[DFT (LDA)] ordered Hf₀.₄Zr₀.₂Ti₀.₄N (Imm2), (010) slab, t_film = 4.4 Å: work function = 2.5 eV
[optB86b-vdW] TaSe₂ (tantalum diselenide) (P6₃/mmc), two-dimensional structure, N = 4 layers: work function = 5.6 eV; vs observed: TaSe2 (P63/mmc): work function = 5.5 eV (film, 4 layers, in-situ ultraviolet photoemission)
[DFT-PBEsol] TiGeSi (F222), (110) slab, t_film = 8.5 Å: work function = 4.1 eV
[rVV10] Na₂PtO₂ (Immm), (010) slab, t_film = 9.3 Å: work function = 3.2 eV
[PBE+D3] B1 indium nitride, (110) slab, t_film = 6.6 Å: work function = 4.2 eV
[DFT-PBE] HfN (hafnium nitride) (P6₃mc), (112̄0) slab, t_film = 8.6 Å: work function = 3.6 eV; vs observed: HfN (Fm-3m): work function = 3.7 eV
[PBE+SOC] PtTe (R-3m), sheet, 1 layer: work function = 4.5 eV
[DFT-PBEsol] MoP₂ (molybdenum diphosphide) (Cmc2₁), (010) slab, t_film = 11.1 Å: work function = 4.8 eV
[DFT (LDA)] Si3CGe2 (I-4m2), (100) surface, 5.4 Å film: work function = 5.0 eV
[DFT-r2SCAN] MoO2-type technetium dioxide, (010) slab, t_film = 7.1 Å: work function = 5.8 eV
[r2SCAN+rVV10] tetragonal Fe2B (I4/mcm), (101) surface, 6.4 Å film: work function = 4.2 eV; vs observed: Fe2B (I4/mcm): work function = 3.3 eV
[DFT-PBE] BaCu₂As₂ (I4/mmm), (101) slab, t_film = 3.9 Å: work function = 4.3 eV
[DFT (LDA)] MnP-type nickel germanide, (010) slab, t_film = 3.4 Å: work function = 4.7 eV
[DFT-PBEsol] OsRuB₄ (Pmm2), (110) slab, t_film = 4.9 Å: work function = 5.4 eV
[DFT-PBEsol] CoPd (R3̄m), (101̄0) slab, t_film = 6.1 Å: work function = 5.0 eV
[DFT-PBE] FeSb₂ (iron diantimonide) (Pnnm), (001) slab, t_film = 7.8 Å (remark: doubtful): work function = 4.3 eV